First-principles data

We ran r2SCAN on NiAs-type TiSe (space group P63/mmc) and found that its volume is 17.2 Å³ per atom. Measurements on it find a volume of 17.06 Å³/atom (diffraction).

We ran HSE06 on the neutral Ti vacancy (VTi) (13-fold site) in Ti6IrGe2 (space group P-62m, hexagonal) (vs. pure elements, 27 atoms/cell) (remark: doubtful: it includes the strain energy of another functional's geometry) and found that its defect formation enthalpy ΔHf is 3.15 eV.

When the Hf2TiNi2 (0 0 1) surface (space group Immm, orthorhombic) (8.4 Å thin film) is calculated with PBEsol, the E_vac − EF is 3.43 eV.

We ran r2SCAN on the (110) surface of Y3AgZn2 (space group P4/mmm) (7.5 Å film) and found that its E_vac − EF is 3.52 eV.

We ran r2SCAN on AgMnBr3 (space group C2/m) and found that its volume is 27.3 Å³ per atom.

When Sc2ZrO (space group Cmmm, orthorhombic) is calculated with mBEEF, the volume is 17.8 Å³ per atom.

When Cs2AgAs (space group Cmcm, orthorhombic) is calculated with PET-MAD-S 1.6 (machine-learned potential), the B0 is 18 GPa.

When N substituting for O (site 5 of 7) in SrV2P4O14 (space group P-1) (1 in 28) is calculated with PBE0, the theoretical gap between the highest occupied and lowest unoccupied levels is 3.950 eV, the net spin magnetic moment per cell is 7 Bohr magnetons and the maximum site-projected spin moment is 1.649 Bohr magnetons.

When Cu3AgGa4O8 (space group R-3m, rhombohedral) is calculated with PBE0+SOC, the volume is 11.2 Å³ per atom.

We ran r2SCAN on the (11-20) surface of MgCd2Sn2Se5 (space group R3m) (6.1 Å film) and found that its VBM depth below vacuum is 4.51 eV.

When the ordered Mg0.5Zn0.5Hf0.5Zr0.5 (1 1 0) surface (space group P4mm, tetragonal) (8.7 Å thin film) is calculated with BLYP, the electronic density of states near the Fermi level (within about 0.2 eV) is 0.916 states/eV per atom.

When the MoCo3Ni4 (1 0 0) surface (space group I4/mmm, tetragonal) (5.2 Å thin film) is calculated with HSE06 (remark: doubtful: it includes the strain energy of another functional's geometry), the surface energy γ is 2.03 J m⁻².